Calculations on V₃Se₂ (I4/mmm) with SCAN+rVV10 yield a volume per atom of 17 Å³/atom. Calculations on Bi₂BaO₄ (C2/m) (-1.2% biaxial strain in the (100) plane) with r2SCAN+D3(BJ) yield a volume per atom of 19 Å³/atom. Calculations on manganese disulphide (Pa3̄) with HSE06 yield a volume per atom of 14 Å³/atom. With PBEsol+D3(BJ), we obtain for Cd3Te2Se (Cmc21) a volume per atom of 31 Å³/atom. Calculations on high-pressure clinoenstatite (magnesium metasilicate) (at 8 GPa) with optPBE-vdW yield a volume per atom of 10 Å³/atom. Experimentally, MgSiO3 (Pbca) at ambient pressure has a volume of 10.41 Å³/atom (diffraction). Calculations on Zn₂PtSr (R3̄m) with PET-OMat-S (machine-learned potential) yield a volume per atom of 23 Å³/atom. With r²SCAN, we obtain for titanium monoaluminide (Cm) a volume per atom of 16 Å³/atom. With PBEsol, we obtain for InNb₅ (P4/mmm) a volume per atom of 18 Å³/atom. Calculations on omega-Nb (P6/mmm) (-1.5% uniaxial strain along [1-100]) with PET-OMAD-S (machine-learned potential) yield a volume per atom of 18 Å³/atom. In experiments on unstrained Nb (Im-3m), the volume is 18.56 Å³/atom (diffraction). With rev-vdW-DF2, we obtain for CrB (Cmcm) a volume per atom of 8 Å³/atom. In the lab, it shows a volume of 8.50 Å³/atom (diffraction). Calculations on pyrite iron disulphide (Pa3̄) (at 15 GPa) with LDA yield a volume per atom of 12 Å³/atom. Experiment gives FeS2 (Pa-3) at ambient pressure a volume of 13.25 Å³/atom (diffraction). Calculations on ordered SnS₁.₅Se₀.₅ (C2/m) with optPBE-vdW yield a volume per atom of 26 Å³/atom. Calculations on VCrBa₂SO₅ (I4mm) with r²SCAN (remark: not the ground state) yield a volume per atom of 14 Å³/atom. Calculations on Sc3Bi2S (Immm) with PET-OMAD-S (machine-learned potential) yield a volume per atom of 23 Å³/atom. Calculations on HfZnNa₂SeS₃ (Cm) with r²SCAN yield a volume per atom of 26 Å³/atom. With PBEsol, we obtain for Cu₃AgPt (Cm) a volume per atom of 13 Å³/atom. With LDA, we obtain for AuCuIn2Te4 (I-42m) a volume per atom of 30 Å³/atom. Calculations on TiRh5 (Cmmm) (+2% uniaxial strain along [001]) with HSE06 yield a volume per atom of 14 Å³/atom. With PBEsol, we obtain for Bi3SbGe2O10 (P1) a volume per atom of 14 Å³/atom. Calculations on Ruddlesden-Popper dibarium stannate (-1% uniaxial strain along [110]) with MACE-MPA-0 (machine-learned potential) yield a volume per atom of 17 Å³/atom. Experimentally, unstrained Ba2SnO4 (I4/mmm) has a volume of 16.17 Å³/atom (diffraction). With HSE06, we obtain for CuZnPt₂Ba₄Sb₄ (Imm2) a volume per atom of 30 Å³/atom. With PBEsol, we obtain for lithium ozonide (Imm2) a volume per atom of 9 Å³/atom. Experimentally, LiO3 (Imm2) has a volume of 9.78 Å³/atom (diffraction). Calculations on Ge₂N₂O (Cmc2₁) (-1% uniaxial strain along [010]) with LDA yield a volume per atom of 13 Å³/atom. Experimentally, unstrained Ge2N2O (Cmc21) has a volume of 13.68 Å³/atom (diffraction). Calculations on Ti2NbIn (Fm-3m) with rMS-RPBEl yield a volume per atom of 18 Å³/atom.